Computed values

* TiMo [Pm$\bar{3}$m]: LAK volume per atom 16.5 A^3/atom
* CaZn$_2$P$_2$ [P$\bar{3}$m1], biaxially strained by -3% in the (10$\bar{1}$0) plane: MACE-MPA-0+D3(BJ) (machine-learned potential) volume per atom 17.8 A^3/atom [measured: unstrained CaZn2P2 (P-3m1): volume = 19.31 Å³/atom (diffraction)]
* ZrTiGe$_2$ [Amm2], uniaxially strained by +1.5% along [100]: DFT (PBE) volume per atom 17.9 A^3/atom
* LiCl [I4/mmm]: rev-vdW-DF2 volume per atom 20.1 A^3/atom [measured: LiCl (Fm-3m): volume = 17.00 Å³/atom (diffraction)]
* beta-Si$_3$N$_4$, biaxially strained by +1.2% in the (0001) plane: DFT (PBEsol) volume per atom 10.7 A^3/atom [measured: unstrained Si3N4 (P63/m): volume = 10.40 Å³/atom (295 K, diffraction)]
* Mg$_2$STe [P4/mmm], at a pressure of 8 GPa: DFT (r2SCAN) volume per atom 19.9 A^3/atom
* GeSi$_2$O$_6$ [C2]: SevenNet-l3i5 (machine-learned potential) volume per atom 13.7 A^3/atom
* YTaO$_4$ [P$\bar{4}$m2]: DFT (LDA) volume per atom 10.9 A^3/atom [measured: YTaO4 (P2/c): volume = 12.22 Å³/atom (diffraction)]
* Cu$_3$CSe [Amm2], uniaxially strained by -1.6% along [010]: DFT (PBE) volume per atom 13.0 A^3/atom
* In$_2$Al$_2$SbPAs$_2$ [P1]: DFT (r2SCAN) volume per atom 26.3 A^3/atom
* AlTaO$_4$ [C2/m], uniaxially strained by -1.5% along [010]: DFT (PBEsol) volume per atom 11.7 A^3/atom [measured: unstrained AlTaO4 (C2/m): volume = 11.73 Å³/atom (diffraction)]
* Sn$_7$Ge$_2$Si$_7$ [P3m1], at a pressure of 4 GPa: GFN1-xTB (tight binding) volume per atom 25.2 A^3/atom